Crystal & Symmetry & Case & Functional & Remark & Result & lab value \\
\hline
rhombohedral Li1 Sb2 Te3 Th4 & R3̄m & compare: mixture & PBEsol & - & volume in PBEsol 30.07 Å³ per atom; formation energy in PBEsol -1.008 eV per atom & - \\
Al2O3: α-Al2O3 with 1 F and 2 O added, in charge state −1, structure 366182 & - & - & r²SCAN & - & energy from the start -0.98 eV & - \\
orthorhombic Ba1 Ni1 P1 & Pnma & compare: structure & RPBE & - & volume in RPBE 24.05 Å³ per atom; formation energy in RPBE -0.812 eV per atom & - \\
molybdenum(VI) oxide-II & - & (001) surface & HSE06, with the vacuum from r2SCAN+rVV10 & - & ionisation energy by HSE06 9.61 eV; electron affinity by HSE06 6.33 eV & MoO3 (Pnma): ionisation energy 9.5 eV, electron affinity 6.4 eV \\
C15 CaIr2 & Fd-3m & - & r²SCAN & - & net moment 0.15 μB/atom & - \\
hexagonal cadmium sulphate (CdSO₄) & P6₂22 & - & r²SCAN & - & net moment 0.00 μB/atom & - \\
cubic Ga1 Pt1 & P2₁3 & (100) surface & r²SCAN & - & surface energy 1.15 J/m2 & - \\
tetragonal Ba2 Mo3 O10 Sr2 & I4/mmm & - & r2SCAN+rVV10 & - & largest atomic moment 0.86 μB; magnetisation 0.00 T; size of the spin polarisation at Fermi level 0.0 % & - \\
orthorhombic F1 H1 Mg1 & Pmn2₁ & - & r2SCAN+rVV10 & - & volume 10.4 Å³/atom & - \\
tetragonal O5 Pa1 Sb1 Th2 & P4/nmm & - & r2SCAN+rVV10 & the magnetic order is undecided & net moment 0.00 μB/atom & - \\
orthorhombic Ir2 Zr1 & Pnma & - & r²SCAN & - & net moment 0.00 μB/atom & - \\
trigonal I1 In1 O6 Sr1 & P312 & - & HSE06+D3 & - & net moment 0.00 μB/atom & - \\
hexagonal barium monoxide (BaO) & P6₃/mmc & - & r²SCAN & - & energy of formation -2.75 eV/atom & BaO (cubic, Fm-3m): formation enthalpy -548.1 kJ/mol (298 K) \\
Fe₂AlB₂ MAB phase & - & - & r²SCAN & - & largest atomic moment 1.56 μB; magnetisation 0.77 T; size of the spin polarisation at Fermi level 77 %; lead of parallel spins over the best other order 15 meV per magnetic atom & ordered moment 1.19 μB (powder, for Fe, 2 K, saturation magnetization per Fe atom), saturation moment per atom 0.48 μB (2 K, saturation magnetisation) \\
M-type lutetium tantalate & - & (010) surface, against: SiC & HSE06, with the vacuum from r2SCAN & - & ionisation energy by HSE06 8.79 eV; electron affinity by HSE06 3.05 eV & - \\
tetragonal As1 La1 Se1 & P4/nmm & (001) surface & r2SCAN+rVV10 & - & surface energy 0.52 J/m2 & - \\